Calculated properties

Calculations on the (001) facet of BiNbO4 (bismuth orthoniobate) (space group I41/a) (8.4 Å thin film) with HSE12 yield a calculated Eg^dir of 4.698 eV. Measurements on BiNbO4 (P-1) find an optical gap of 3.36 eV (at an unstated temperature, by diffuse reflectance, on a polycrystal).

Calculations on the (11-20) facet of HgSnSe (space group P3m1) (10.3 Å thin film) with rSCAN yield a conduction band minimum below the vacuum level of 3.7 eV.

Calculations on Cs2PdBi2 (space group Cmcm) with HSE12 yield a calculated Eg^dir of 1.462 eV.

Calculations on Ti2NiAs (space group P-1) with r²SCAN+SOC yield a density of states within about 0.4 eV of the Fermi energy of 0.767 states/eV per atom.

With GGA-PBEsol, we obtain for the (11-20) facet of KScS2 (space group R-3m) (3.8 Å thin film) an IP of 5.4 eV.

With GGA-PBEsol, we obtain for the (010) facet of NaSO2Br (space group P21/m) (5.5 Å thin film) a mean nearest-neighbor separation of 1.894 Å, a film thickness (nucleus to nucleus) of 4.014 Å and a shortest interatomic distance of 1.468 Å.

With GGA-PBEsol, we obtain for V substituting for Ta in L12 TaRh3 (space group Pm-3m) (1 in 8) a substitution energy E_sub of 1.0 eV.

Calculations on a neutral iridium vacancy defect (Vac_Ir) (site 1 of 2) in WFeIr6 (space group P4/mmm) (relative to the pure elements, supercell of 32 atoms) with GGA-PBEsol yield a defect formation energy of 3.0 eV.